Computed values

wurtzite cadmium telluride (P63mc) was studied in AM05, where its ΔE_f equals -0.36 eV/atom. Experimentally, CdTe (F-43m) has a formation enthalpy of -102 kJ/mol (293 K). Within PBE, tetragonal Sr2RuTiO6 (P4/mmm) (at 8 GPa) (remark: doubtful) is found to have a DOS near E_F (about ±0.2 eV) of 0.332 states/eV per atom, a spin polarization near the Fermi level of 20.90 % and a maximum spin magnetic moment on a single atom of 0.453 μ_B. Within PBE, cubic tungsten dinitride (Fd-3m) (uniaxial strain ε = +4.5% along [001]) is found to have an atomic volume of 26.4 Å³/atom. Measurements on unstrained WN2 (R-3m) find a volume of 13.18 Å³/atom (diffraction). face-centered cubic metallic lead was studied in AM05, where its DOS near E_F (about ±0.2 eV) equals 0.490 states/eV per atom and its mean Fermi speed equals 14.31 10⁵ m/s. Within LAK, orthorhombic Pb4Ge3Sn (Pmm2) is found to have an atomic volume of 36.2 Å³/atom. α-MoB2 (P6/mmm) (-3% biaxial strain in the (0001) plane, other dimensions held) was studied in BLYP, where its lowest optical-branch frequency at the BZ center (negative for an imaginary mode) equals 278.7 cm-1. tetragonal In2SbAs (I-42m) was studied in PBE0 (remark: doubtful: it includes the strain energy of another functional's geometry), where its E − E(P-4m2 order, 33% unlike pairs) equals -2.227 meV per atom. Within MACE-MPA-0 (machine-learned potential), SnSi3Ge4 (P-4m2) is found to have a ΔE_f of 0.06 eV/atom.